compound & symmetry & system & method & remark & computed E_gap [eV] & measured \\
\hline
MgTeSe (Se fraction 0.896) & P63mc & random solid solution & HSE06 & - & 3.29 & - \\
Y2FeCo & R3m & - & r2SCAN+rVV10 & - & 0.00 & - \\
CuIn2AsSe2 & I-4m2 & - & r2SCAN+rVV10 & - & 0.00 & - \\
Mg0.5Ca0.5CN2 & R-3m & random alloy & HSE06 & - & 5.01 & - \\
(Sc0.35In0.65)2Ge2O7 & C2/m & random solid solution & HSE06 & The cell didn't keep the structure that is given, since the atoms of one kind of site moved 0.09 Å together, so its values are those of a distorted form & 4.46 & - \\
Cd0.5Zn0.5GeP2 & I-42d & random solid solution & HSE06 & - & 1.92 & - \\
GdV0.625Al0.375O3 & Pnma & random solid solution & HSE06 & - & 2.49 & - \\
AgGaSSe & I-42d & random alloy & HSE06 & - & 1.78 & AgGaSSe (alloy, I-42d): band gap = 2.33 eV (nanostructure, UV-vis absorption edge extrapolation) \\
CaVAlO4 & Pnma & random solid solution & HSE06 & - & 2.82 & - \\
K4NdDy3Te8 & R-3m & - & r2SCAN+rVV10 & 4f levels left out & 1.52 & - \\
Zr0.925Ge0.075O2 & P21/c & random solid solution & HSE06 & - & 5.15 & - \\
Sn0.111Hf0.889Se2 & P-3m1 & random alloy & HSE06 & - & 0.96 & - \\
Pd3Te4 & C2/m & - & r2SCAN & - & 0.00 & Pd1.5Te2 (alloy): band gap = 0 eV (a metal, no gap) \\
Pb0.733Hg0.267Te & Fm-3m & random solid solution & HSE06 & - & 0.71 & - \\
MnNb3Se6 & P6322 & - & r2SCAN & - & 0.00 & - \\
Ag0.733Cu0.267GaO2 & R-3m & random alloy & HSE06 & - & 2.04 & - \\
(Bi0.875Ir0.125)2Te3 & R-3m & random solid solution & HSE06 & - & 0.94 & - \\
(Ga0.625Y0.375)2Se3 & Cc & random solid solution & HSE06 & The cell didn't keep the structure that is given, since its atoms moved up to 2.6 Å from their sites, so its values are those of a distorted form & 1.94 & - \\
Ni0.5Mg0.5MoO4 & P2/c & random solid solution & HSE06 & - & 3.50 & - \\
LuV0.5Cr0.5O3 & Pnma & random solid solution & HSE06 & - & 2.92 & - \\
zinc-blende BeSe & F-43m & - & r2SCAN & - & 3.12 & band gap = 4.3 eV (adamantine, 300 K) \\
Sr0.625Ba0.375Gd2O4 & Pnma & random solid solution & HSE06 & - & 4.91 & - \\
bavsiite (BaVSi2O7) & - & - & r2SCAN+U & - & 2.53 & - \\
MgIn2SnAs4 & I-42m & - & r2SCAN+rVV10 & - & 0.64 & - \\
LaRh2B2C & I4/mmm & - & r2SCAN & - & 0.00 & - \\
Bi2NiO6 & P42/mnm & - & r2SCAN & - & 0.00 & - \\
Nb2C & Pnma & - & r2SCAN & - & 0.00 & NbC0.5 (alloy, orthorhombic): band gap = 0 eV (a metal, no gap) \\
InGaO3 & R-3 & - & r2SCAN & - & 2.43 & InGaO3 (β-Ga2O3 type, C2/m): band gap = 3.3 eV (approximate) \\
SrScP & P4/nmm & - & r2SCAN+rVV10 & - & 0.00 & - \\
MgTa1.786Bi0.214O6 & P42/mnm & random alloy & HSE06 & - & 3.12 & - \\
Hf0.25Zr0.75O2 & Pbca & random solid solution & HSE06 & - & 5.47 & - \\
Sr2YTaO6 & P21/c & - & r2SCAN & - & 4.43 & band gap = 4.7 eV (powder, diffuse reflectance) \\